Calculated properties

According to HSE06@PBE, the Ge3SSeTe(010) surface [Cm] (thickness t = 4.0 Å) has a theoretical smallest direct gap of 1.716 eV.
According to HSE, the Li2N2Sn(11-20) surface [P-3m1] (thickness t = 9.8 Å) has a theoretical smallest direct gap of 1.981 eV.
At the HSE level, ordered LiCl0.5I0.5 [R-3m] shows a theoretical smallest direct gap of 4.413 eV.
At the RPBE+D3 level, the (11-20) surface of InGaAlP3 [P3m1] (6.0 Å film) shows a theoretical smallest direct gap of 0.800 eV.
At the HSE level, the CSSiZn(11-20) surface [R3m] (thickness t = 9.9 Å) shows a theoretical smallest direct gap of 2.097 eV.
At the HSE06@PBE level, the CdP2Sn chalcopyrite(110) surface (thickness t = 4.2 Å) shows a theoretical smallest direct gap of 2.084 eV. As measured, bulk CdP2Sn (I-42d) has a band gap of 1.17 eV.
According to HSE, the (11-20) surface of Al3BAs4 [R3m] (7.7 Å film) has a theoretical smallest direct gap of 1.708 eV.
At the GGA-PBE level, the AgBr3Li2(010) surface [C2/m] (thickness t = 18.0 Å) shows a theoretical smallest direct gap of 2.451 eV.
According to HSE06@PBE, the O5Ta2(100) surface [Cmmm] (thickness t = 5.8 Å) has a theoretical smallest direct gap of 4.677 eV. Experiment gives bulk O5Ta2 (Amm2) a band gap of 4.0 eV (powder, diffuse reflectance).
At the HSE06@PBE level, Al2GaP3 [P3m1] shows a theoretical smallest direct gap of 3.083 eV.
At the HSE06@PBE level, ordered GaSe0.5S0.5 [P-3m1] shows a theoretical smallest direct gap of 2.006 eV.
According to GGA-PBE, CdSnMoO6 [P312] has a theoretical smallest direct gap of 2.113 eV.
At the r²SCAN level, a 2D form of STeW [P-3m1] (2-layer-thick film) shows a theoretical smallest direct gap of 1.778 eV.
According to PBE+D3, the GeMgN2(11-20) surface [P3m1] (thickness t = 4.8 Å) has a theoretical smallest direct gap of 0.846 eV. Measurements on GeMgN2 (Pna21) find a band gap of 4.28 eV (film, optical transmittance).
According to HSE06@PBE, a (001)-oriented surface of high-temperature clinoenstatite (MgO3Si) (thickness t = 9.9 Å) has a theoretical smallest direct gap of 4.907 eV. As measured, bulk MgO3Si (enstatite, Pbca) has a band gap of 8.8 eV (300 K, normal-incidence specular reflectance).
According to HSEsol, the tetragonal S2Si(110) surface (thickness t = 11.7 Å) has a theoretical smallest direct gap of 3.464 eV.